Calculated properties

Task: estimate the DFT (PBEsol) result for MgZnSn2O6 (space group R3).
Answer: lattice parameter along the a axis 5.291 angstrom, unit cell dimension c 14.09 angstrom, theoretical density 6.168 g cm⁻³, average nearest-neighbor distance 2.036 angstrom, shortest Zn–neighbor distance in the first coordination shell 2.031 angstrom and longest Zn bond length in the first coordination shell 2.031 angstrom

Q: What does PBE+U give for MnLiF3 (space group P6_322, no. 182)?
A: The lattice parameter along the a axis is 5.192 angstrom and the unit cell dimension c is 4.848 angstrom.

Q: What does DFT (PBE) give for AlGa2Ni2Ca (space group Cmcm, no. 63)?
A: The lattice parameter along the a axis is 9.798 angstrom, the cell parameter along the b axis is 7.872 angstrom and the unit cell dimension c is 5.159 angstrom.

Q: What does DFT (PBE) give for Y2LuO4Cl (space group P4/mmm, no. 123)?
A: The lattice parameter along the a axis is 3.870 angstrom, the unit cell dimension c is 8.920 angstrom, the theoretical density is 5.621 g cm⁻³, the average nearest-neighbor distance is 2.344 angstrom, the shortest O–neighbor distance in the first coordination shell is 2.149 angstrom and the longest O bond length in the first coordination shell is 2.354 angstrom.

Q: What does DFT (PBEsol) give for Hf2YKO6 (space group Amm2, no. 38) (under 15 GPa)?
A: The lattice parameter along the a axis is 8.003 angstrom, the cell parameter along the b axis is 5.548 angstrom, the unit cell dimension c is 5.622 angstrom, the theoretical density is 7.731 g cm⁻³, the average nearest-neighbor distance is 2.088 angstrom and the mean distance between the yttrium site and the 5 closest atoms is 2.343 angstrom.

Task: estimate the DFT (PBEsol) result for Cs2SnI6 (space group Fm-3m).
Answer: lattice parameter along the a axis 11.55 angstrom, theoretical density 4.941 g cm⁻³, average nearest-neighbor distance 3.141 angstrom, shortest Sn–neighbor distance in the first coordination shell 2.871 angstrom and longest Sn bond length in the first coordination shell 2.871 angstrom
Experimentally, it has a = 11.628 Å (cubic, powder, 298 K, XRD Rietveld refinement).

Q: What does PBE+U give for Al4Mn2O9 (space group Pbam, no. 55)?
A: The lattice parameter along the a axis is 7.530 angstrom, the cell parameter along the b axis is 7.813 angstrom and the unit cell dimension c is 6.235 angstrom.

Task: estimate the r2SCAN meta-GGA result for ordered GeSe0.25Te0.75 (space group C2/m, no. 12).
Answer: lattice parameter along the a axis 13.80 angstrom, cell parameter along the b axis 4.163 angstrom, unit cell dimension c 7.190 angstrom, theoretical density 6.141 g cm⁻³, average nearest-neighbor distance 2.903 angstrom and β (conventional cell) 99.88 °

Task: estimate the DFT (PBEsol) result for GaSc6N7 (space group Immm, no. 71) ((100)-plane biaxial strain: -1%).
Answer: lattice parameter along the a axis 3.158 angstrom, cell parameter along the b axis 4.422 angstrom, unit cell dimension c 21.67 angstrom, theoretical density 4.803 g cm⁻³, average nearest-neighbor distance 2.196 angstrom and shortest N–neighbor distance in the first coordination shell 2.170 angstrom

Q: What does DFT (PBEsol) give for In2GeHfO7 (space group Cm) (-1.5% biaxial strain in the (001) plane)?
A: The lattice parameter along the a axis is 6.580 angstrom, the cell parameter along the b axis is 8.775 angstrom, the unit cell dimension c is 5.351 angstrom, the theoretical density is 6.474 g cm⁻³, the average nearest-neighbor distance is 1.884 angstrom and the shortest Ge–neighbor distance in the first coordination shell is 1.722 angstrom.

Task: estimate the DFT (PBEsol) result for AlGa3Ni2La2 (space group Amm2, no. 38) ((010)-plane biaxial strain: +1.5%).
Answer: lattice parameter along the a axis 4.241 angstrom, cell parameter along the b axis 4.197 angstrom, unit cell dimension c 17.80 angstrom, theoretical density 6.618 g cm⁻³, average nearest-neighbor distance 2.638 angstrom and shortest La–neighbor distance in the first coordination shell 3.210 angstrom

Q: What does DFT (PBEsol) give for GaB2N3 (space group Imm2, no. 44) ((001)-plane biaxial strain: -0.8%)?
A: The lattice parameter along the a axis is 2.702 angstrom, the cell parameter along the b axis is 8.166 angstrom, the unit cell dimension c is 3.984 angstrom, the theoretical density is 5.038 g cm⁻³, the average nearest-neighbor distance is 1.615 angstrom and the shortest N–neighbor distance in the first coordination shell is 1.553 angstrom.

Task: estimate the DFT (PBEsol) result for FeSc6Sb2 (space group P-62m, no. 189) ((0001)-plane biaxial strain: -1%).
Answer: lattice parameter along the a axis 7.485 angstrom, unit cell dimension c 3.876 angstrom, theoretical density 5.025 g cm⁻³, average nearest-neighbor distance 2.785 angstrom, shortest Fe–neighbor distance in the first coordination shell 2.600 angstrom and longest Fe bond length in the first coordination shell 2.600 angstrom
When unstrained FeSc6Sb2 (P-62m) is measured, a = 7.587, c = 3.937 Å (diffraction).

Task: estimate the DFT (PBEsol) result for hexagonal-diamond germanium.
Answer: lattice parameter along the a axis 4.006 angstrom, unit cell dimension c 6.604 angstrom, theoretical density 5.255 g cm⁻³ and average nearest-neighbor distance 2.457 angstrom
In experiments on Ge (P63/mmc), a = 3.986, c = 6.577 Å (nanostructure, synchrotron X-ray diffraction). In experiments on Ge (diamond, Fd-3m), the density is 5.32 g/cm³ (298 K).

Q: What does DFT (PBE) give for Ti3CN2 (space group P21/m) (-2% biaxial strain in the (001) plane)?
A: The lattice parameter along the a axis is 5.137 angstrom, the cell parameter along the b axis is 2.961 angstrom, the unit cell dimension c is 7.490 angstrom, the theoretical density is 5.354 g cm⁻³, the average nearest-neighbor distance is 2.105 angstrom and the shortest Ti–neighbor distance in the first coordination shell is 2.098 angstrom.

Q: What does rev-vdW-DF2 give for SnReSe4 (space group P-3m1) (at 1.5 GPa)?
A: The lattice parameter along the a axis is 3.678 angstrom, the unit cell dimension c is 11.48 angstrom, the theoretical density is 7.668 g cm⁻³, the average nearest-neighbor distance is 2.624 angstrom, the shortest Sn–neighbor distance in the first coordination shell is 2.693 angstrom and the longest Sn bond length in the first coordination shell is 2.693 angstrom.

Q: What does DFT (PBE) give for wurtzite zinc monosulfide ((0001)-plane biaxial strain: -1.5%)?
A: The lattice parameter along the a axis is 3.789 angstrom, the unit cell dimension c is 6.363 angstrom, the theoretical density is 4.091 g cm⁻³, the average nearest-neighbor distance is 2.338 angstrom, the shortest S–neighbor distance in the first coordination shell is 2.338 angstrom and the longest S bond length in the first coordination shell is 2.355 angstrom.
Experimentally, unstrained ZnS (2H, P63mc) has a density of 4.101 g/cm³. Experimentally, unstrained ZnS (wurtzite, P63mc) has a = 3.814, c = 6.258 Å (298 K).

Q: What does DFT (PBEsol) give for Ta4Nb4SiCN4 (space group C222) (-1.5% biaxial strain in the (001) plane)?
A: The lattice parameter along the a axis is 6.212 angstrom, the cell parameter along the b axis is 8.721 angstrom, the unit cell dimension c is 6.491 angstrom, the theoretical density is 11.25 g cm⁻³, the average nearest-neighbor distance is 2.121 angstrom and the shortest C–neighbor distance in the first coordination shell is 2.096 angstrom.

Q: What does DFT (PBEsol) give for Ni2Cu3 (space group C2/m) (+1.5% biaxial strain in the (100) plane)?
A: The lattice parameter along the a axis is 8.269 angstrom, the cell parameter along the b axis is 2.522 angstrom, the unit cell dimension c is 6.186 angstrom, the theoretical density is 9.242 g cm⁻³, the average nearest-neighbor distance is 2.468 angstrom and the shortest Ni–neighbor distance in the first coordination shell is 2.457 angstrom.

Q: What does DFT (PBEsol) give for LiGaSiO4 (space group C2/m) (at 8 GPa)?
A: The lattice parameter along the a axis is 9.704 angstrom, the cell parameter along the b axis is 5.513 angstrom, the unit cell dimension c is 4.696 angstrom, the theoretical density is 4.461 g cm⁻³, the average nearest-neighbor distance is 1.721 angstrom and the shortest O–neighbor distance in the first coordination shell is 1.604 angstrom.

Task: estimate the DFT (PBEsol) result for TiZrBa2Se6 (space group P-3m1, no. 164) (under 1.5 GPa).
Answer: lattice parameter along the a axis 6.945 angstrom, unit cell dimension c 6.053 angstrom, theoretical density 5.830 g cm⁻³, average nearest-neighbor distance 2.748 angstrom, shortest Zr–neighbor distance in the first coordination shell 2.640 angstrom and longest Zr bond length in the first coordination shell 2.640 angstrom

Q: What does DFT (PBEsol) give for ordered Mo0.5W0.5O3 (space group P4mm, no. 99)?
A: The lattice parameter along the a axis is 5.304 angstrom, the unit cell dimension c is 3.963 angstrom, the theoretical density is 5.596 g cm⁻³, the average nearest-neighbor distance is 1.817 angstrom, the shortest Mo–neighbor distance in the first coordination shell is 1.717 angstrom and the longest Mo bond length in the first coordination shell is 1.891 angstrom.

Q: What does DFT (PBE) give for MnFe3PdNi3 (space group P4mm) (+1% uniaxial strain along [110])?
A: The lattice parameter along the a axis is 2.628 angstrom, the unit cell dimension c is 14.21 angstrom, the theoretical density is 8.545 g cm⁻³, the average nearest-neighbor distance is 2.527 angstrom, the shortest Pd–neighbor distance in the first coordination shell is 2.628 angstrom and the longest Pd bond length in the first coordination shell is 2.745 angstrom.

Task: estimate the DFT (PBEsol) result for ordered Hg0.5Zn0.5Se (space group P3m1, no. 156) (uniaxially strained by +2% along [0001]).
Answer: lattice parameter along the a axis 4.119 angstrom, unit cell dimension c 7.014 angstrom, theoretical density 6.831 g cm⁻³, average nearest-neighbor distance 2.514 angstrom, shortest Se–neighbor distance in the first coordination shell 2.458 angstrom and longest Se bond length in the first coordination shell 2.641 angstrom

Q: What does PBE+D3(BJ) give for WMoS3Se (space group P3m1) (-0.75% biaxial strain in the (0001) plane)?
A: The lattice parameter along the a axis is 3.157 angstrom, the unit cell dimension c is 12.28 angstrom, the theoretical density is 7.128 g cm⁻³, the average nearest-neighbor distance is 2.421 angstrom, the shortest S–neighbor distance in the first coordination shell is 2.401 angstrom and the longest S bond length in the first coordination shell is 2.402 angstrom.

Q: What does DFT (PBEsol) give for SnGeSi (space group P-3m1, no. 164)?
A: The lattice parameter along the a axis is 4.151 angstrom, the unit cell dimension c is 10.23 angstrom, the theoretical density is 4.773 g cm⁻³, the average nearest-neighbor distance is 2.466 angstrom, the shortest Sn–neighbor distance in the first coordination shell is 2.586 angstrom and the longest Sn bond length in the first coordination shell is 2.806 angstrom.

Task: estimate the DFT (PBE) result for SnCd2Se2Te (space group P3m1, no. 156).
Answer: lattice parameter along the a axis 4.227 angstrom, unit cell dimension c 10.30 angstrom, theoretical density 6.553 g cm⁻³, average nearest-neighbor distance 2.938 angstrom, shortest Sn–neighbor distance in the first coordination shell 3.023 angstrom and longest Sn bond length in the first coordination shell 3.119 angstrom

Q: What does DFT (PBEsol) give for PdNbSi2 (space group P2_1/m, no. 11) (under 6 GPa)?
A: The lattice parameter along the a axis is 4.809 angstrom, the cell parameter along the b axis is 3.424 angstrom, the unit cell dimension c is 7.019 angstrom, the theoretical density is 7.350 g cm⁻³ and the average nearest-neighbor distance is 2.395 angstrom.

Q: What does DFT (PBEsol) give for C36 Laves phase Co2Ti (uniaxially strained by +1% along [0001])?
A: The lattice parameter along the a axis is 4.629 angstrom, the unit cell dimension c is 15.26 angstrom, the theoretical density is 7.774 g cm⁻³, the average nearest-neighbor distance is 2.436 angstrom, the shortest Ti–neighbor distance in the first coordination shell is 2.702 angstrom and the longest Ti bond length in the first coordination shell is 2.866 angstrom.
As measured, unstrained Co2Ti (C36, MgNi2 type, P63/mmc) has a = 4.72, c = 15.37 Å.

Task: estimate the PBE+D3(BJ) result for SnTiS2Se2 (space group C2/m, no. 12) (uniaxially strained by +2% along [010]).
Answer: lattice parameter along the a axis 13.06 angstrom, cell parameter along the b axis 3.651 angstrom, unit cell dimension c 6.421 angstrom, theoretical density 4.826 g cm⁻³, average nearest-neighbor distance 2.534 angstrom and shortest S–neighbor distance in the first coordination shell 2.466 angstrom

Task: estimate the DFT (PBE) result for In4Ni (space group Ccce, no. 68) ((001)-plane biaxial strain: +1%).
Answer: lattice parameter along the a axis 6.324 angstrom, cell parameter along the b axis 12.32 angstrom, unit cell dimension c 6.189 angstrom, theoretical density 7.136 g cm⁻³, average nearest-neighbor distance 2.716 angstrom and shortest In–neighbor distance in the first coordination shell 2.716 angstrom

Task: estimate the DFT (PBE) result for In9Ni4Tb11 (space group Cmmm, no. 65).
Answer: lattice parameter along the a axis 14.51 angstrom, cell parameter along the b axis 21.77 angstrom and unit cell dimension c 3.652 angstrom
Measurements on In9Ni4Tb11 (Cmmm) find a = 14.401, b = 21.632, c = 3.629 Å (300 K, neutron powder diffraction, on the paper's own axes).